First-principles data

formula  space group  case  functional  result  experimental value
tetragonal LaIrSi₃  I4mm, no. 107  -  PBEsol  cell parameter a 4.255 Å; unit-cell edge length c 9.814 Å; ρ 7.765 g/cm³; average distance from each atom to its closest neighbor 2.524 Å; minimum distance from Si to its nearest neighbors 2.367 Å; distance from Si to its farthest first-shell neighbor 2.588 Å  a = 4.278, c = 9.83 Å (diffraction)
Mo3Ag  Pm-3n  -  r²SCAN  D(E) averaged from about 0.2 eV below to about 0.2 eV above EF 0.751 states/eV per atom  -
rhombohedral AlBAs₂  R3m, no. 160  -  GLLB-SC  hole effective mass (harmonic mean over directions) 0.238 m_e  -
zinc-blende ZnO  -  at 3 GPa  PBEsol  C44 59.93 GPa; Voigt-Reuss-Hill Poisson ratio ν_VRH 0.395; longitudinal wave speed cL in a polycrystal 5.970 km/s; vt (polycrystal) 2.487 km/s; θD^el 370.4 K  ZnO (P63mc) at ambient pressure: longitudinal speed of sound 6.33 km/s, transverse speed of sound 2.84 km/s (Voigt-Reuss-Hill average of measured elastic constants); ZnO (wurtzite, P63mc) at ambient pressure: Debye temperature 400 K (300 K); ZnO (zincite, P63mc) at ambient pressure: Poisson's ratio 0.357 (polycrystal, 298 K, 99% dense, ultrasonic interferometry)
hcp Zn  P63/mmc  +1.2% biaxial strain in the (0001) plane  r²SCAN  resistivity ρ at 300 K 6 μΩ cm  unstrained Zn (P63/mmc): resistivity 5.9 μΩ cm (polycrystal, 293 K, handbook value)
trigonal InBNP  P3m1, no. 156  -  r²SCAN  cell parameter a 3.358 Å; unit-cell edge length c 5.687 Å; ρ 5.100 g/cm³; average distance from each atom to its closest neighbor 1.821 Å  -
SnSi5  I-4m2  -  GFN1-xTB (tight binding)  C44 42.09 GPa; Voigt-Reuss-Hill Poisson ratio ν_VRH 0.302; Vickers hardness (empirical model) 5.569 GPa; longitudinal wave speed cL in a polycrystal 6.519 km/s; vt (polycrystal) 3.469 km/s; θD^el 403.4 K  -
rutile tin(IV) oxide  P4₂/mnm, no. 136  at 6 GPa  PET-OMAD-S (machine-learned potential)  softest optical mode frequency at q = 0 (negative if unstable) -30.31 1/cm  -